DFT results

In$_{4}$CdP$_{4}$Se (R3m, No. 160) by HSE06 -> atomic volume 26.3 Å³/atom
Ag$_{2}$Ba$_{3}$S$_{4}$ (C2/m, No. 12) by r2SCAN+rVV10 -> atomic volume 26.2 Å³/atom
defect chalcopyrite Ga$_{2}$ZnTe$_{4}$ by r2SCAN+rVV10 -> atomic volume 30.1 Å³/atom
GaZnLuO$_{4}$ (P2$_{1}$/m, No. 11) by r2SCAN -> atomic volume 11.9 Å³/atom
BiBa$_{6}$P$_{3}$ (Pmn2$_{1}$, No. 31) by r2SCAN+rVV10 -> atomic volume 40.7 Å³/atom
In$_{4}$TiMg$_{2}$ (Cmmm, No. 65) by PBEsol -> atomic volume 21.6 Å³/atom
cubic PbCsF$_{3}$ (Pm$\bar{3}$m, No. 221) by r2SCAN+rVV10 -> atomic volume 22.1 Å³/atom; vs experiment: volume 22.12 Å³/atom (diffraction)
BaCu3O4 (Cmmm) by r2SCAN+U -> atomic volume 15.0 Å³/atom; vs experiment: volume 14.97 Å³/atom (diffraction)
Ho2RuIr3 (P63/mmc) by r2SCAN -> atomic volume 17.5 Å³/atom
B-phase VO$_{2}$ by r2SCANh -> atomic volume 11.3 Å³/atom; vs experiment: volume 11.42 Å³/atom (diffraction)
PtPb$_{2}$O$_{6}$ (Pnnm, No. 58) by r2SCAN -> atomic volume 12.9 Å³/atom
SnCrAgSe$_{2}$S$_{2}$ (Imm2, No. 44) by r2SCAN -> atomic volume 22.2 Å³/atom
Cu$_{3}$BiSe$_{4}$ (R3m, No. 160) by HSE06 -> atomic volume 22.5 Å³/atom
TiAmSr$_{2}$O$_{6}$ (P4/mmm, No. 123) by r2SCAN -> atomic volume 14.1 Å³/atom
Nb$_{2}$Zr$_{2}$C$_{3}$ (C2/m, No. 12) by r2SCAN -> atomic volume 13.8 Å³/atom
Cu$_{2}$TeBr (I$\bar{4}$2d, No. 122) by r2SCAN -> atomic volume 24.3 Å³/atom
CoMn (Pm$\bar{3}$m, No. 221) by r2SCAN -> atomic volume 11.5 Å³/atom
chalcopyrite AlAgS$_{2}$ by r2SCAN+rVV10 -> atomic volume 21.0 Å³/atom; vs experiment: volume 20.80 Å³/atom (diffraction)
CrAlZnO$_{4}$ (Imma, No. 74) by r2SCAN+U -> atomic volume 9.9 Å³/atom
Ni$_{3}$MgSi$_{2}$ (Imm2, No. 44) by r2SCAN -> atomic volume 12.9 Å³/atom
double perovskite Ca2ScTaO6 by r2SCAN -> atomic volume 12.2 Å³/atom
Mn5Co6As (Cmmm) by r2SCAN -> atomic volume 11.6 Å³/atom
NiCuCa$_{2}$N$_{2}$ (Pmmm, No. 47) by r2SCAN -> atomic volume 14.9 Å³/atom
Cu2SiTe3 (Cc) by r2SCAN -> atomic volume 26.0 Å³/atom